Simulation summary

Compound & Symmetry & System & Functional & Remark & Result & lab value \\
\hline
monoclinic ordered Ga0.75Al0.25P & Cm, No. 8 & - & DFT (r2SCAN) & - & atomic volume 20 A^3/atom & - \\
Ta2SbVO10 & Pm & at 10 GPa & DFT (LDA) & - & first-shell O bond distance (max.) 2.144 Å; ΔV/V0 -4.554 % & - \\
Cu & Fm-3m & at 9 GPa & ADP (force field) & - & atomic volume 11 A^3/atom & Cu (Fm-3m) at ambient pressure: volume = 11.81 Å³/atom (diffraction) \\
rhombohedral ordered RuSi0.25Ge0.75 & R3, No. 146 & - & DFT (PBEsol) & - & atomic volume 14 A^3/atom & - \\
tetragonal CsPbBr2Cl & P4/mmm, No. 123 & biaxially strained by -1.6% in the (100) plane & DFT (r2SCAN) & - & atomic volume 39 A^3/atom & - \\
NiCu3Al4 & Pmmm & - & DFT (PBEsol) & - & first-shell Al bond distance (max.) 2.997 Å & - \\
wurtzite cadmium oxide & - & - & PET-OMat-S (machine-learned potential) & - & lowest ω_opt(Γ) (< 0 if imaginary) 65.25 cm⁻¹ & - \\
tetragonal ordered GaP0.25As0.5Sb0.25 & I-42m, No. 121 & - & GFN1-xTB (tight binding) & - & bulk modulus B0 60 GPa & - \\
orthorhombic MnCoPtNi intermetallic & Pmm2, No. 25 & +1% biaxial strain parallel to (100), zero out-of-plane strain & DFT (LDA) & - & magnetic moment 1.5 Bohr magnetons per atom & - \\
cubic perovskite SrCoO3 & Pm-3m & - & DFT (PBE) & - & average DOS within approximately ±0.2 eV of the Fermi level 0.675 states/eV per atom; spin polarisation near the Fermi level -74.97 %; maximum site-projected spin moment 1.786 Bohr magnetons & ordered moment = 2.1 μB (cubic perovskite, polycrystal, for Co, electrochemical synthesis) \\
hexagonal MgLa2P2Te & P-6m2, No. 187 & - & DFT (PBE) & - & atomic volume 34 A^3/atom & - \\
orthorhombic tungsten chromium boride WCr2B3 & Cmcm, No. 63 & - & DFT (PBE) & - & formation energy per atom -0.5 eV/atom & - \\
orthorhombic NaCaAsO4 & Pnma, No. 62 & - & DFT (LDA) & doubtful: it includes the strain energy of another functional's geometry & formation energy per atom -2.4 eV/atom & - \\
orthorhombic palladium vanadium silicide Pd4VSi & Pmmn, No. 59 & - & DFT (r2SCAN) & not the ground state & average DOS within approximately ±0.4 eV of the Fermi level 0.702 states/eV per atom; spin polarisation near the Fermi level 44.55 %; maximum site-projected spin moment 1.832 Bohr magnetons & - \\
HfSn3Se6S2 & - & sheet & DFT (r2SCAN) & - & valence band maximum below the vacuum level 6.4 eV & - \\
CaCu5-type YCu5 & P6/mmm, No. 191 & -1.5% biaxial strain parallel to (0001), zero out-of-plane strain & optB88-vdW & - & E_strain 5.764 meV/atom; mean biaxial stress (tension positive) -4.363 GPa & - \\
monoclinic lead iron oxide PbFe2O4 & Cc, No. 9 & - & DFT (PBE) & - & shortest bond length from O to its first coordination sphere 1.843 Å; first-shell O bond distance (max.) 1.882 Å & - \\
orthorhombic strontium yttrium iridium carbide SrYIr4C4 & F222, No. 22 & - & DFT (PBE) & doubtful: it includes the strain energy of another functional's geometry & formation energy per atom 0.1 eV/atom & - \\
trigonal AuScSeTe & P3m1, No. 156 & P = 2 GPa & DFT (PBE) & - & lattice parameter along the a axis 4.388 Å; unit cell dimension c 6.636 Å; mass per unit volume 6.732 g/cm³; mean nearest-neighbor separation 2.642 Å; avg. NN distance at the Sc site (4 neighbors) 2.755 Å & - \\
rhombohedral zirconium nitride Zr3N & R-3c, No. 167 & -2.25% biaxial strain parallel to (0001), zero out-of-plane strain & PET-OMAD-S (machine-learned potential) & - & lowest ω_opt(Γ) (< 0 if imaginary) 113.8 cm⁻¹ & - \\
InAl & Pm-3m & - & DFT (PBEsol) & - & mass per unit volume 5.519 g/cm³; mean nearest-neighbor separation 3.026 Å; lattice parameter along the a axis 3.494 Å; avg. NN distance at the Al site (8 neighbors) 3.026 Å & - \\
orthorhombic magnesium zinc oxide Mg5ZnO6 & Cmmm, No. 65 & - & PBEsol+D3 & - & atomic volume 9 A^3/atom & - \\
SiGe & R3m & - & DFT (PBE) & doubtful & CBM effective mass 0.26 m_e & - \\
Heusler Rh2MnSn & Fm-3m, No. 225 & - & DFT (LDA) & - & average DOS within approximately ±0.2 eV of the Fermi level 0.558 states/eV per atom; average Fermi velocity 3.773 10⁵ m/s; spin polarisation near the Fermi level -6.39 %; maximum site-projected spin moment 3.622 Bohr magnetons & - \\